Calculated properties

* SnPtSe₄ (C2/m, no. 12): r2SCAN+rVV10 cell parameter along the b axis 3.780 Å, c lattice constant 6.517 Å, volumetric mass density 7.309 g/cm3, average nearest-neighbour interatomic distance 2.552 Å, lattice parameter β (conventional cell) 100.8 deg
* C₁₄H₁₄B₂N₂O₁₂Pt (P1̄, no. 2): r2SCAN+D3(BJ) cell parameter along the b axis 10.36 Å, c lattice constant 12.18 Å, volumetric mass density 2.361 g/cm3, average nearest-neighbour interatomic distance 1.151 Å, minimum distance from C to its nearest neighbors 1.079 Å, maximum first-shell bond length around carbon 1.583 Å
* HgBr₂ (mercuric bromide) (Cmc2₁, no. 36), P = 4.5 GPa: r2SCAN+D3(BJ) (remark: doubtful) cell parameter along the b axis 6.796 Å, relative change in volume ΔV/V0 -19.31 %; vs measured: HgBr2 (Cmc21): a = 4.628, b = 6.802, c = 12.476 Å (diffraction, on the paper's own axes)
* ZnV₂O₂F₈ (C2/m, no. 12), P = 1 GPa: rev-vdW-DF2 (remark: doubtful) cell parameter along the b axis 6.493 Å
* CHN5O3 (Cc): rVV10 (remark: doubtful) cell parameter along the b axis 8.970 Å; vs measured: a = 7.995, b = 9.14, c = 6.227 Å (single crystal, 173 K, single-crystal X-ray diffraction, on the paper's own axes)
* C₆H₉InF₃NO (P2₁/c, no. 14): r2SCAN+D3(BJ) (remark: doubtful: two programs disagree under rVV10) cell parameter along the b axis 8.703 Å, lattice parameter β (conventional cell) 91.81 deg
* BaSrCuO₂F₂ (Cmcm, no. 63): r2SCAN (remark: doubtful: two programs disagree under PBEsol) cell parameter along the b axis 13.47 Å
* GaI₂ (gallium diiodide) (Cm, no. 8): r2SCAN+rVV10 cell parameter along the b axis 10.14 Å, c lattice constant 7.053 Å, volumetric mass density 4.407 g/cm3, average nearest-neighbour interatomic distance 2.647 Å, lattice parameter β (conventional cell) 125.1 deg